RaCaScBiO6 in No. 216 was studied in DFT-HSE06, where its calculated band gap equals 3.72 eV. UAu2 in P6/mmm was studied in PET-OMat-S (machine-learned potential) (remark: not the ground state; without LO-TO splitting), where its maximum zone-center phonon frequency (no LO-TO splitting) equals 134 cm-1. stannite-type Cu2CdSnTe4 (-1.2% biaxial strain in the (110) plane) was studied in DFT-PBEsol, where its strain-induced change in total energy equals 2.455 meV per atom and its avg. in-plane stress (+ = tension) equals -1.045 GPa. Within DFT-PBEsol, Y2Fe2O5 in No. 84 is found to have a net spin moment of 0.44 Bohr magnetons per atom. Within r2SCAN+D3(BJ), C4H10Br2CuN10 in No. 2 (at 8 GPa) is found to have an atomic volume of 8.6 Å^3/atom. Measurements on C4H10Br2CuN10 (P-1) at ambient pressure find a volume of 11.06 Å³/atom (295 K, diffraction). SrNiPb2 in Cmcm (at 1.5 GPa) was studied in DFT-r2SCAN, where its density of electronic states g(E) within roughly 0.2 eV on either side of the Fermi level equals 0.559 states/eV per atom. Ti4PdCu in No. 97 was studied in optB88-vdW, where its density of electronic states g(E) within roughly 0.2 eV on either side of the Fermi level equals 1.456 states/eV per atom. Within rev-vdW-DF2, SnReS3Se in No. 12 is found to have an E_form of -0.28 eV/atom. Within M11, magnesium indium sulfide in No. 97 (at 4 GPa) is found to have a calculated band gap of 6.56 eV. TiPd2O6 in No. 162 was studied in vdW-DF (remark: doubtful), where its hole conductivity effective mass (directional harmonic mean) equals 1.121 m₀. Within SCAN, elpasolite Cs2KVF6 is found to have a density of electronic states g(E) within roughly 0.2 eV on either side of the Fermi level of 0.828 states/eV per atom, a degree of spin polarisation around EF of 100 % and a largest atomic spin magnetic moment of 1.866 μB. Zr2Fe3Co in No. 194 was studied in DFT-PBEsol, where its net spin moment equals 0.77 Bohr magnetons per atom.